Calculated properties

quartz (SiO2) (space group P3121, No. 152) by HSE06 => calculated direct gap E_g,dir 7.972 eV; vs experiment: SiO2 (P42/mnm): optical gap = 8.75 eV (single crystal, 290 K, optical absorption threshold)
HgZnS2 (mercury zinc sulfide) (space group P3m1, No. 156) by PBEsol => C13 47.90 GPa, C33 127.9 GPa, C44 19.84 GPa
intermetallic TiZn (space group Pm-3m, No. 221), on the lattice of TiFe by PBEsol => average nearest-neighbor distance ⟨d_NN⟩ 2.522 Å, mean distance d_avg of the 8 nearest atoms from the Zn site 2.522 Å
tetragonal Al3Zr by TPSS => electronic density of states near the Fermi level (within about 0.2 eV) 0.267 states/eV per atom
NbMoN2 (space group P-3m1), +2% biaxial strain in the (0001) plane by PBEsol => electronic density of states near the Fermi level (within about 0.2 eV) 0.403 states/eV per atom, mean magnitude of the group velocity on the Fermi surface 5.759 10⁵ m/s, elastic strain energy 16.46 meV atom⁻¹, average of the two in-plane principal stresses (tension taken as positive) 12.97 GPa
ZrPtS4 (zirconium platinum sulfide) (space group P2/m, No. 10) by r²SCAN+rVV10 => calculated direct gap E_g,dir 1.030 eV
PbSiGe2 (space group P-4m2), +1% biaxial strain in the (001) plane by LDA => average volume per atom 24.8 A^3/atom
HfTiSi2 (hafnium titanium silicide) (space group Cmmm, No. 65) by PBEsol => formation enthalpy -0.55 eV atom⁻¹
AuSbV2O7 (space group C2, No. 5), +3% biaxial strain in the (001) plane by LDA+U (remark: doubtful) => directional harmonic mean hole mass ⟨1/m_h*⟩⁻¹ 1.781 m_0
intermetallic Pt3CoAl4 (space group R3, No. 146) by PET-OMat-S (machine-learned potential) => G_H 75.05 GPa, modulus of elasticity (Hill average) 197.0 GPa, C11 281.3 GPa, C12 129.4 GPa, C13 121.7 GPa, C33 268.9 GPa
Ag2PbO2 (silver lead oxide) (space group C2/c, No. 15), +1.5% biaxial strain in the (001) plane by vdW-DF-cx => average electron effective mass 0.42 m_0
fcc Co, spins alternating (111) planes by LDA (remark: doubtful: it includes the strain energy of another functional's geometry) => energy relative to the ferromagnetically initialized state 236.6 meV per Co atom